DFT results

compound; symmetry; system; theory; remark; result; experimental value
CaAg2SiS4; I222; -; r2SCAN; -; "onset of the high-absorption region (α ≥ 10/μm) 2.903 eV; reflectivity at 589 nm 21.54 %; real refractive index (589 nm) 2.732; imaginary part of the refractive index at 589 nm 0.027; real refractive index (193 nm) 2.247; imaginary part of the refractive index at 193 nm 1.623"; -
Cu2HfSeS2; P21/m; -; r2SCAN; -; "onset of the high-absorption region (α ≥ 10/μm) 2.078 eV; reflectivity at 589 nm 35.50 %; real refractive index (589 nm) 3.875; imaginary part of the refractive index at 589 nm 0.517; real refractive index (193 nm) 2.127; imaginary part of the refractive index at 193 nm 1.475"; -
LaBiO2Br2; P4mm; -; HSE06+D3; -; "onset of the high-absorption region (α ≥ 10/μm) 4.675 eV; reflectivity at 589 nm 15.06 %; real refractive index (589 nm) 2.269; imaginary part of the refractive index at 589 nm 0.000; real refractive index (193 nm) 2.727; imaginary part of the refractive index at 193 nm 1.278"; -
SrCaGe4O10; P1; -; PBEsol; -; "onset of the high-absorption region (α ≥ 10/μm) 4.203 eV; reflectivity at 589 nm 12.04 %; real refractive index (589 nm) 2.063; imaginary part of the refractive index at 589 nm 0.000; real refractive index (193 nm) 2.284; imaginary part of the refractive index at 193 nm 0.606"; -
2H-SiC; P63mc; H_{Si} defect, 1-in-24 replacement; r2SCAN; -; "onset of the high-absorption region (α ≥ 10/μm) 5.311 eV; reflectivity at 589 nm 18.39 %; real refractive index (589 nm) 2.458; imaginary part of the refractive index at 589 nm 0.302; real refractive index (193 nm) 3.938; imaginary part of the refractive index at 193 nm 1.131"; -
L21 TiFe2Sn; -; -; HSE06; -; "onset of the high-absorption region (α ≥ 10/μm) 2.324 eV; reflectivity at 589 nm 44.75 %; real refractive index (193 nm) 1.582"; -
Lu4Te3O4; C2/m; -; r2SCAN; doubtful: the k-mesh, or the interpolation on it, may be too coarse; "onset of the high-absorption region (α ≥ 10/μm) 0.864 eV; reflectivity at 589 nm 12.88 %; real refractive index (589 nm) 2.059; imaginary part of the refractive index at 589 nm 0.310"; -
kesterite-type Cu2ZnGeS4; -; -; r2SCAN; -; "onset of the high-absorption region (α ≥ 10/μm) 1.887 eV; reflectivity at 589 nm 31.49 %; real refractive index (589 nm) 3.223; imaginary part of the refractive index at 589 nm 0.992; real refractive index (193 nm) 2.789; imaginary part of the refractive index at 193 nm 1.424"; refractive index = 2.65 (at 886 nm, variable-angle spectroscopic ellipsometry)
MgZn2Se2Te; Cm; -; PBEsol; -; "onset of the high-absorption region (α ≥ 10/μm) 2.795 eV; reflectivity at 589 nm 25.18 %; real refractive index (589 nm) 3.001; imaginary part of the refractive index at 589 nm 0.195; real refractive index (193 nm) 1.953; imaginary part of the refractive index at 193 nm 2.132"; -
Ag3TeS3F; R3m; -; r2SCAN; -; "onset of the high-absorption region (α ≥ 10/μm) 2.074 eV; reflectivity at 589 nm 30.18 %; real refractive index (589 nm) 3.334; imaginary part of the refractive index at 589 nm 0.564; real refractive index (193 nm) 1.719; imaginary part of the refractive index at 193 nm 1.005"; -
SnSiS2Te2; P21; -; MS0; -; "onset of the high-absorption region (α ≥ 10/μm) 2.025 eV; reflectivity at 589 nm 28.32 %; real refractive index (589 nm) 3.160; imaginary part of the refractive index at 589 nm 0.574; real refractive index (193 nm) 2.044; imaginary part of the refractive index at 193 nm 1.872"; -
Co3RhAs4P4; P1; -; optPBE-vdW; -; "onset of the high-absorption region (α ≥ 10/μm) 0.958 eV; reflectivity at 589 nm 50.78 %; real refractive index (589 nm) 5.282; imaginary part of the refractive index at 589 nm 1.862; real refractive index (193 nm) 1.430; imaginary part of the refractive index at 193 nm 2.575"; -
Cd2ZnHg3S3Se3; Cm; -; r2SCAN; -; "onset of the high-absorption region (α ≥ 10/μm) 2.090 eV; reflectivity at 589 nm 25.59 %; real refractive index (589 nm) 2.960; imaginary part of the refractive index at 589 nm 0.480; real refractive index (193 nm) 1.817; imaginary part of the refractive index at 193 nm 1.692"; -
Mg4ZnSTe2Se2; P1; -; PBEsol+D3(BJ); -; "onset of the high-absorption region (α ≥ 10/μm) 3.243 eV; reflectivity at 589 nm 22.06 %; real refractive index (589 nm) 2.771; imaginary part of the refractive index at 589 nm 0.020; real refractive index (193 nm) 2.047; imaginary part of the refractive index at 193 nm 1.965"; -
Ag2GeS3; Cmc21; -; PBEsol; -; "onset of the high-absorption region (α ≥ 10/μm) 1.546 eV; reflectivity at 589 nm 28.27 %; real refractive index (589 nm) 3.116; imaginary part of the refractive index at 589 nm 0.660; real refractive index (193 nm) 2.067; imaginary part of the refractive index at 193 nm 1.577"; -
CdAl4SbAs3Se; Pm; -; r2SCAN; -; "onset of the high-absorption region (α ≥ 10/μm) 2.860 eV; reflectivity at 589 nm 29.01 %; real refractive index (589 nm) 3.333; imaginary part of the refractive index at 589 nm 0.066; real refractive index (193 nm) 1.445; imaginary part of the refractive index at 193 nm 2.481"; -